First-principles data

crystal & symmetry & case & experiment & theory & remark & result \\
\hline
HfZrCN & #156 & superlattice period 4 + 4 & - & DFT (PBEsol) & - & formation energy -1.3 eV/atom \\
Hf2ZrCBN & Pc & 2 + 2 superlattice & - & PET-OMat-S (machine-learned potential) & - & volume 13 Å³/atom \\
SiSe$_{2}$ & #72 & - & - & DFT-LDA & doubtful: it relaxed to a cell whose proportions differ from the given one's by over 8% & hole mass (harmonic mean over directions) 1.117 m_e \\
A15 V3Si & Pm-3n & - & formation enthalpy = -163 kJ/mol (give or take 0.018, at 298.15 K, by fluorine combustion calorimetry) & DFT (PBE) & doubtful: it includes the strain energy of another functional's geometry & formation energy -0.5 eV/atom \\
SrO$_{2}$ & #139 & - & - & DFT (PBE) & doubtful & hole mass (harmonic mean over directions) 2.547 m_e \\
CoNiAg$_{2}$Cu$_{4}$ & #129 & superlattice period 2 + 2 & - & DFT (PBEsol) & - & magnetic moment 0.2 μB/atom \\
HfTiZr$_{2}$N$_{4}$ & #25 & superlattice period 2 + 2 & - & DFT (PBE) & - & density of states within about 0.4 eV of the Fermi level 0.295 states/eV per atom \\
Ir$_{4}$NiCu$_{3}$ & #3 & - & - & DFT (PBE) & - & formation energy 0.1 eV/atom \\